Simulation summary

orthorhombic SrCu2O3 (space group Cmmm), +1.5% uniaxial deformation along [001] / DFT (r2SCAN) / volume per atom: 13.4 Å³ per atom
Ca3WO6 (space group P21/c), +1.5% biaxial strain in the (100) plane / SevenNet-0 (machine-learned potential) / volume per atom: 13.6 Å³ per atom [expt.: unstrained Ca3WO6 (P21/c): volume = 12.91 Å³/atom (diffraction)]
tetragonal ordered In0.8Ga0.2N (space group I-4) / DFT-PBEsol / volume per atom: 14.6 Å³ per atom
niccolite (NiAs), (0001) plane strained biaxially by +2.25% / CHGNet 0.3.0 (machine-learned potential) / volume per atom: 14.6 Å³ per atom [expt.: unstrained NiAs (P63/mmc): volume = 14.07 Å³/atom (diffraction)]
trigonal Mg3S2Te (space group P-3m1), -1% uniaxial deformation along [11-20] / DFT-PBEsol / volume per atom: 19.9 Å³ per atom
In2HfBr2I4 (space group C2/m), +3% biaxial strain in the (100) plane / DFT-PBEsol / volume per atom: 36.7 Å³ per atom
tetragonal Ba3ZnP2O (space group P4/mmm) / DFT-PBEsol / volume per atom: 30.2 Å³ per atom
tetragonal CaTiO3 perovskite, +2.4% uniaxial deformation along [100] / DFT (r2SCAN) / volume per atom: 11.4 Å³ per atom [expt.: unstrained CaTiO3 (I4/mcm): volume = 11.76 Å³/atom (298 K, diffraction)]
rhombohedral Hf3MoN3 (space group R3m), at 1.5 GPa / DFT-PBEsol / volume per atom: 12.4 Å³ per atom
tetragonal TiSiO4 (space group I-4m2) / MS0 / volume per atom: 10.1 Å³ per atom
orthorhombic Ce2Au2O2TeS (space group Imma) / SOGGA / volume per atom: 18.7 Å³ per atom
tetragonal ordered BaCoSi0.25Ge0.75 (space group I4mm) / DFT (r2SCAN) / volume per atom: 27.0 Å³ per atom
monoclinic MnAlB (space group C2/m), (001) plane strained biaxially by +3.6% / DFT-PBEsol / volume per atom: 10.6 Å³ per atom
monoclinic TiSn3S6Se2 (space group C2), at 1.5 GPa / DFT (LDA) / volume per atom: 21.6 Å³ per atom
Pt3In (space group I4/mmm), +1.6% uniaxial strain along [110] / HSE03 / volume per atom: 16.3 Å³ per atom [expt.: unstrained Pt3In (Pm-3m): volume = 15.86 Å³/atom (diffraction)]
orthorhombic Cu3AgTiTe4 (space group I222) / DFT (r2SCAN) / volume per atom: 24.9 Å³ per atom
trigonal CdZn2O3 (space group P3m1), (10-10) plane strained biaxially by +0.75% / DFT-PBEsol / volume per atom: 13.2 Å³ per atom
trigonal NaLiAuF6 (space group P-31c) / DFT (r2SCAN) / volume per atom: 12.8 Å³ per atom
Hg5S3Se2 (space group Cm), +1.6% uniaxial strain along [010] / vdW-DF-C09 / volume per atom: 27.6 Å³ per atom
hR3-CaSi2 / LAK / volume per atom: 22.5 Å³ per atom [expt.: CaSi2 (P-3m1): volume = 22.25 Å³/atom (diffraction)]
orthorhombic ScHSSe (space group Cmc21) / HSE06+D3 / volume per atom: 21.9 Å³ per atom
tetragonal Ti3Mo2Al (space group P4/mmm) / hybrid DFT (HSE06) / volume per atom: 15.9 Å³ per atom
hexagonal CeSn (space group P63/mmc) / DFT-PBEsol / volume per atom: 31.6 Å³ per atom
rhombohedral Li3CuF6 (space group R3) / hybrid DFT (HSE06) / volume per atom: 9.7 Å³ per atom